Simulation summary

* V2Ti2O7 [P-1], (010) surface, 10.0 Å film: r²SCAN maximum local spin moment 1.584 μ_B
* FMnO₃Sr₂ (100) surface [P4/nmm], 7.6 Å thick: r²SCAN (remark: not the ground state) maximum local spin moment 3.314 μ_B
* AlGa₆Sb₇ [Cm], neutral Ga vacancy defect (VGa) (site 6 of 6), calculated in a cell of 42 atoms: PBEsol maximum local spin moment 0.085 μ_B
* AgBiW₂O₈ (silver bismuth tungstate) [I4̄], neutral H interstitial (Hᵢ), calculated in a cell of 24 atoms: r²SCAN (remark: doubtful: differences from other cells or methods may come from unequal k-meshes, smearings or other settings) maximum local spin moment 0.424 μ_B
* SrSnO3 [Imma], Mo substituting for Sn, 1 in 8: PBEsol+U (remark: doubtful: differences from other cells or methods may come from unequal k-meshes, smearings or other settings) maximum local spin moment 1.751 μ_B
* Cl₂F₂KMn [C2/m]: PBEsol (remark: not the ground state) maximum local spin moment 3.222 μ_B
* Fe₂P₂O₇ (iron(II) diphosphate) [C2/m]: AK13 maximum local spin moment 3.735 μ_B
* F₂NiPt (112̄0) surface [R3̄m], 7.0 Å thick: PBEsol+SOC maximum local spin moment 1.640 μ_B, maximum absolute local orbital moment 0.185 μ_B
* AcK₂LaS₄ [P2/m], substitutional Ba on the La site (BaLa), 1 of 4 replaced: MS-PBEl maximum local spin moment 0.074 μ_B
* karrooite (magnesium dititanate), substitutional Ru on the Ti site (RuTi), 1 of 12 replaced: HSE06 (remark: doubtful: two programs disagree under PBEsol) maximum local spin moment 1.236 μ_B
* Mn2HfWO8 [Cmmm], (010) surface, 3.5 Å film: PBEsol (remark: not the ground state) maximum local spin moment 3.289 μ_B
* CoFe₂ (112̄0) surface [P6̄m2], 3.6 Å thick: HSEsol maximum local spin moment 3.311 μ_B
* AsCoO₆Sr (112̄0) surface [P312], 7.3 Å thick: r²SCAN+rVV10 maximum local spin moment 1.174 μ_B
* FeVO4 [Pnc2]: r²SCAN+rVV10 (remark: not the ground state) maximum local spin moment 3.993 μ_B [experiment: FeVO4 (P-1): ordered moment = 4.51 μB (for Fe, the largest of three sites, along the ellipse's major axis, at 2 K, by neutron diffraction)]
* Br₆Mg₂Ni [C2/m]: LDA maximum local spin moment 1.333 μ_B
* CuV2O6 [P-1]: WC maximum local spin moment 0.524 μ_B [experiment: ordered moment = 0.7 μB (triclinic, for Cu, 0 K, powder neutron diffraction with NMR extrapolation)]